## MgYCo₄ (space group F4̄3m)
BEEF-vdW results
theoretical VBM–CBM gap: 0.00 eV

## Be₄Si₃CN₈ (space group C2)
r²SCAN+D3(BJ) results
theoretical VBM–CBM gap: 4.02 eV

## r-boron nitride, (0001) plane strained biaxially by +1.5%, remaining dimensions unchanged
DD-RSH-CAM results
theoretical VBM–CBM gap: 6.33 eV
experimental value: unstrained BN (3-layer polytype, R3m): optical gap = 5.95 eV (8 K, micro-photoluminescence)

## In₃BN₃P (space group P3m1), biaxial ε∥ = +2%, (112̄0) plane
AM05 results
theoretical VBM–CBM gap: 0.00 eV

## Be₂Cd₃STe₄ (space group Imm2)
HSEsol results
theoretical VBM–CBM gap: 1.69 eV

## Ba₃OSe₂ (space group P3̄m1)
DD-RSH-CAM results
theoretical VBM–CBM gap: 3.25 eV

## Pt₃Zn (space group Cmmm)
hybrid DFT (HSE06) results
theoretical VBM–CBM gap: 0.00 eV

## Ba₄PbO₅ (space group I4), biaxial ε∥ = +2%, (001) plane
GW (G0W0@HSE06) results
theoretical VBM–CBM gap: 3.86 eV

## Ge2Te3 (space group P-31m)
hybrid DFT (HSE06) results
theoretical VBM–CBM gap: 0.00 eV

## La3In2 (space group Immm), -3.6% biaxial strain in the (010) plane, other dimensions held
rMS-RPBEl results
theoretical VBM–CBM gap: 0.00 eV

## LaZnAl (space group P4/nmm)
hybrid DFT (HSE06) results
theoretical VBM–CBM gap: 0.00 eV

## GaBNP (space group P3m1)
r²SCAN+D3(BJ) results
theoretical VBM–CBM gap: 0.77 eV

## silicon carbide (space group Amm2)
hybrid DFT (HSE06) results
theoretical VBM–CBM gap: 0.00 eV
experimental value: SiC (6H, P63mc): band gap = 3.0 eV (indirect)

## TaPtAl (space group F4̄3m), -1.2% uniaxial deformation along [110]
DFT-PBEsol results
theoretical VBM–CBM gap: 0.43 eV

## Hf2Ir (space group I4/mcm)
hybrid DFT (HSE06) results
theoretical VBM–CBM gap: 0.00 eV

## CdZn2Te3 (space group P3m1), at 1.5 GPa
GW (G0W0@HSE06) results
theoretical VBM–CBM gap: 2.26 eV